Computed values

* cubic Cu4SeO in P-43m: hybrid DFT (HSE06) V/N 17.8 Å³/atom
* SrCa2SSe2 in Immm, -1.2% biaxial strain in the (001) plane: hybrid DFT (HSE06) V/N 26.2 Å³/atom
* trigonal Ti2S2SeTe in P3m1: r²SCAN+rVV10 V/N 21.9 Å³/atom
* cubic Ru2GeSi in Fm-3m: MS2 V/N 13.0 Å³/atom
* hexagonal ZrVB4 in P6/mmm: DFT (r2SCAN) V/N 9.0 Å³/atom
* monoclinic Ti4Mo in C2/m: PET-OMAD-S (machine-learned potential) V/N 16.1 Å³/atom
* CaAg2In in Fm-3m: PET-OMAD-S (machine-learned potential) V/N 20.7 Å³/atom
* TlIn4Br3I2 in C2/m: DFT (LDA) V/N 34.9 Å³/atom
* orthorhombic Hf3TiC4 in Pmmm: DFT (PBEsol) V/N 11.7 Å³/atom
* tetragonal BaMgIn3 in I-4m2, +1% isotropic strain within the (001) plane: SevenNet-0 (machine-learned potential) V/N 30.8 Å³/atom
* trigonal Ge3Si in P3m1, +1% isotropic strain within the (0001) plane: AM05 V/N 22.7 Å³/atom
* orthorhombic MgZn2Te3 in Imm2: DFT (r2SCAN) V/N 30.3 Å³/atom
* LiMgPtBi in F-43m: DFT (PBEsol) V/N 18.2 Å³/atom
* cubic Sc4NO3 in Pm-3m: SevenNet-0 (machine-learned potential) V/N 11.3 Å³/atom
* rhombohedral Ba2LaTaSe6 in R-3: DFT (PBEsol) V/N 29.7 Å³/atom
* tetragonal Rb2MgSiTe4 in I-42m: hybrid DFT (HSE06) V/N 35.8 Å³/atom
* V10InGa in C2/m, -2% biaxial strain in the (100) plane: hybrid DFT (HSE06) V/N 13.5 Å³/atom
* alpha-Sn, +1% isotropic strain within the (111) plane: mBEEF V/N 35.8 Å³/atom [expt.: unstrained Sn (Fd-3m): volume = 34.19 Å³/atom (diffraction)]
* tetragonal Ni5SiAs in P4/mmm, ε_[001] = -1%, uniaxial: DFT (PBEsol) V/N 11.5 Å³/atom
* BaTiAs2 in P63/mmc, +2.4% biaxial strain in the (0001) plane: DFT (PBEsol) V/N 24.2 Å³/atom
* monoclinic Rb2SnMg2Te4 in C2/m: hybrid DFT (HSE06) V/N 36.7 Å³/atom
* rhombohedral SiSn in R-3m: r²SCAN+SOC V/N 27.0 Å³/atom
* BaRh2Sn in R-3m, -1.5% uniaxial strain along [0001]: DFT (r2SCAN) V/N 25.0 Å³/atom
* monoclinic Na4H2O2BrCl in Pm: PBEsol+D3(BJ) V/N 14.9 Å³/atom